Calculated properties

Crystal & Space group & Case & Functional & Remark & Highest optical phonon frequency at Γ [cm⁻¹] & experiment \\
\hline
monoclinic Sc$_4$GaN$_5$ & C2/m & - & PBE & without LO-TO splitting & 604 & - \\
rhombohedral AgInOS & R3m & - & BLYP & without LO-TO splitting & 307 & - \\
TaP & Fm-3m & - & optB88-vdW & without LO-TO splitting & 254 & TaP (I41md): highest zone-centre phonon 411 cm⁻¹ (single crystal, Raman at room temperature) \\
Mn3Fe9Co4 & Pmmm & - & MEAM (force field) & without LO-TO splitting & 297 & - \\
trigonal PbSi$_3$C$_4$ & P3m1 & ε_[11$\bar{2}$0] = -0.75%, uniaxial & GFN1-xTB (tight binding) & without LO-TO splitting & 861 & - \\
monoclinic InGa$_3$N$_4$ & Pm & - & r²SCAN+D3(BJ)-ATM & without LO-TO splitting & 710 & - \\
B2 MgSc & Pm$\bar{3}$m & - & r2SCAN & without LO-TO splitting & 269 & - \\
orthorhombic In$_4$PAs$_3$ & Pmm2 & - & PBE & without LO-TO splitting & 288 & - \\
tetragonal potassium bifluoride & - & ε_[100] = +1.5%, uniaxial & PBE & doubtful; without LO-TO splitting & 1510 & unstrained KHF2 (I4/mcm): highest zone-centre phonon 1450 cm⁻¹ (infrared absorption between 90 and 293 K) \\
monoclinic SnReTe$_4$ & P2/m & - & PET-OMAD-S (machine-learned potential) & doubtful: it relaxed to a cell whose proportions differ from the given one's by over 8%; without LO-TO splitting & 170 & - \\
Mo3Ag & Pm-3n & - & PET-OMAD-S (machine-learned potential) & without LO-TO splitting & 230 & - \\
rhombohedral Zn$_2$SSe & R$\bar{3}$m & - & MACE-MPA-0 (machine-learned potential) & without LO-TO splitting & 224 & - \\